Calculated properties

At the DFT (PBE) level, BaMoAsPO8 (space group Cm) (remark: doubtful: it includes the strain energy of another functional's geometry) shows an enthalpy of mixing ΔH_mix from the C2/m end members BaMoP2O8 and BaMoAs2O8 of 5.405 meV per atom.
At the LAK level, I substituting for Se (next to 3 W) in TaWS2Se2 (space group P3m1) (1 in 8) (remark: doubtful: it includes the strain energy of another functional's geometry) shows an energy of substitution of 1.6 eV.
At the WC level, chlorine at the nitrogen position in Al6C3N2 (space group R-3m) (1 in every 6 substituted) (remark: doubtful: the moment doesn't fit the electron count, so bands are partly filled on this k-mesh) shows a total spin moment per cell of 0.998 Bohr magnetons and a maximum atom-resolved spin moment of 0.032 Bohr magnetons.
At the r2SCAN meta-GGA level, Fe2SbAsS2 (space group P2_1) (remark: doubtful: it includes the strain energy of another functional's geometry) shows an enthalpy of mixing ΔH_mix from the P21/c end members FeSbS and FeAsS of 27.25 meV per atom.
At the DFT (PBEsol) level, Y2ScInN4 (space group R3m) (remark: doubtful) shows a harmonic mean of the directional hole effective masses of 0.420 mₑ.
According to DFT (PBEsol), fluorine at the nitrogen position in TaMoN (space group P4/nmm) (1 in every 8 substituted) has an electronic density of states near the Fermi level (within about 0.4 eV) of 0.338 states/eV per atom.
According to DFT-LDA, N-phase sodium niobate(11-20) surface (film thickness 8.1 Å) has a mean nearest-neighbour (NN) spacing of 1.932 Å, a geometric slab thickness excluding atomic radii of 8.817 Å and a shortest interatomic distance of 1.729 Å.
At the rSCAN level, a freestanding sheet of 1T-titanium diselenide (4 ML) shows an electron work function of 5.5 eV.
In the lab, Ag (Fm-3m) shows a band gap of 0 eV (a metal, no gap). At the PW91 level, Ag (space group R-3m) shows a theoretical bandgap of 0.0 eV.
According to PET-OMAD-S (machine-learned potential), GaAlIn3Sb5 (space group Cm) has a cell volume per atom of 32 A^3/atom.
Measurements on AgLi3 (Fm-3m) find a = 6.515 Å (X-ray powder diffraction). According to DFT (PBE), AgLi3 (space group Fm-3m) has a unit-cell parameter a of 6.446 Å, a mass density of 3.191 g/cm^3, a mean nearest-neighbour (NN) spacing of 2.791 Å and a mean nearest-neighbour (NN) distance of silver for a coordination number of 8 of 2.791 Å.
According to r2SCAN meta-GGA, Ti3Mo3C2N4 (space group P3m1) has an electronic density of states near the Fermi level (within about 0.4 eV) of 0.401 states/eV per atom.
At the DFT (PBE) level, silicon at the aluminum position in scandium aluminate (space group R3c) (1 in every 8 substituted) shows an energy of substitution of 3.6 eV.
According to r2SCAN meta-GGA, PdNiGe(100) surface (space group Pmn2_1) (film thickness 7.8 Å) (remark: doubtful: it includes the strain energy of another functional's geometry) has a surface energy of 1.3 J/m².
At the r2SCAN+rVV10 level, a neutral F interstitial in Li2MgMn3O8 (space group R-3m) (28-atom cell, from the pure elements) (remark: doubtful: it includes the strain energy of another functional's geometry) shows an E_form of 0.5 eV.
According to HSEsol, a (001)-oriented film of indium(I) iodide (ca. 12 Å thick, outermost indium exchanged for potassium) has an EA of 2.2 eV.
According to DFT (PBEsol), rock salt barium oxide(110) surface (space group Fm-3m) (film thickness 11.7 Å) (remark: doubtful) has a mean nearest-neighbour (NN) spacing of 2.542 Å.
As measured, SiC (F-43m) has a smallest direct gap of 6.0 eV (cubic, 300 K). At the HSE06@PBE level, 3C-silicon carbide (space group F-43m) shows a theoretical lowest direct bandgap of 5.761 eV.
According to PBE+D3(BJ), a sheet of CuSnO2 (space group P4mm) (3 layers) has a mean nearest-neighbour (NN) spacing of 2.021 Å, a thickness between the outermost atoms of 10.22 Å and a mean layer spacing of 4.340 Å.
At the PBE+D3(BJ) level, B1 lithium chloride(110) surface (film thickness 20.0 Å) shows an EA of 1.6 eV.
At the DFT-LDA level, a neutral hydrogen interstitial defect in NbMo2TaS8 (space group P-6m2) (36-atom supercell, referenced to the pure elements) (remark: doubtful: it includes the strain energy of another functional's geometry) shows an E_form of -0.9 eV.
At the rSCAN level, a freestanding sheet of HfSnS4 (space group C2/m) (3 ML) shows a theoretical lowest direct bandgap of 1.309 eV.
According to WC, TaNbSi2C4 (space group P3m1) has an electronic density of states near the Fermi level (within about 0.4 eV) of 0.367 states/eV per atom.
At the r2SCAN meta-GGA level, Ag2NiSn(100) surface (space group Pmn2_1) (film thickness 4.6 Å) shows an electronic density of states near the Fermi level (within about 0.2 eV) of 0.532 states/eV per atom.